Calculated properties

Within HISS+SOC, Sb1 Sc1 Se1 (P4/nmm) (ε_[001] = +1.5%, uniaxial) is found to have an average DOS within approximately ±0.2 eV of the Fermi level of 0.334 states/eV per atom, an E_strained − E_unstrained of 1.765 meV atom⁻¹ and a longitudinal stress in uniaxial tension (+) or compression (−) of 1.518 GPa.
K1 La1 O2 (P63/mmc) was studied in r²SCAN+D3(BJ)-ATM, where its εs equals 16.9.
Mg1 Pb2 S1 Se2 (Imm2) (at the lattice parameters of Pb2CdSSe2) was studied in DFT-r2SCAN, where its min. optical phonon freq. at Γ (imag. as negative) equals -58.44 1/cm.
Within TM, As1 Cu1 Ga2 S2 (I-4m2) (ε_[100] = -2%, uniaxial) is found to have a theoretical E_gap of 0.19 eV.
spinel CdGa2O4 (Fd-3m) was studied in GFN1-xTB (tight binding), where its atomic volume equals 12.3 Å^3/atom.
lutetium sesquitelluride (P21/m) was studied in PBEsol+D3(BJ) (remark: doubtful: it includes the strain energy of another functional's geometry), where its ΔHf equals -1.18 eV per atom.
Within DFT-PBEsol, As2 Au1 K5 (R-3m) (remark: doubtful) is found to have an εs of 14.9.
In experiments on LaNi2P2 (I4/mmm), the resistivity is 152 μΩ cm (polycrystal, 300 K, four-probe ac). Within DFT-PBEsol, LaNi2P2 (I4/mmm) is found to have a phonon resistivity ρph perpendicular to c at room temperature of 28.14 μΩ-cm, a phonon resistivity ρph parallel to c at room temperature of 17.24 μΩ-cm, an electron-phonon coupling constant λ of 0.337 and an average distance an electron travels between collisions at room temperature of 7.699 nm.
Experimentally, unstrained AlAs (cubic, F-43m) has a band gap of 2.16 eV (indirect). WZ aluminium arsenide (ε_[0001] = -1.2%, uniaxial) was studied in DFT-HSE06, where its theoretical E_gap equals 2.39 eV.
AuInPd2 (P4/mmm) was studied in DFT-HSE06, where its ΔHf equals -0.54 eV per atom.
Within DFT-HSE06, Al1 As3 B2 In1 P1 (Cm) is found to have a me* of 0.26 m0.
Au3 Mg4 Pt1 Sb4 (P-43m) was studied in DFT (LDA), where its ΔHf equals -0.55 eV per atom.
Within BLYP, Ba2 O4 Ta1 (I4/mmm) (P = 4 GPa) is found to have a theoretical E_gap of 0.00 eV.
Within DFT-HSE06, Ge7 Si1 (P-4m2) (P = 8 GPa) (remark: without LO-TO splitting) is found to have a highest phonon wavenumber at q = 0 (without LO–TO splitting) of 439 1/cm.
Au1 Ta1 (P4/nmm) (4/4 superlattice) was studied in DFT-r2SCAN, where its mass density equals 17.77 g/cm^3, its average nearest-neighbor distance equals 2.836 angstrom, its a equals 3.393 angstrom, its cell length c equals 12.27 angstrom, its average distance d_avg from Ta to the 8 nearest atoms equals 2.858 angstrom and its average distance d_avg from Au to the 8 nearest atoms equals 2.838 angstrom.
In1 N4 Sc2 Y1 (I4/mmm) (uniaxial [110] strain of +2%, laterally clamped) was studied in DFT-HSE06, where its theoretical E_gap equals 1.66 eV.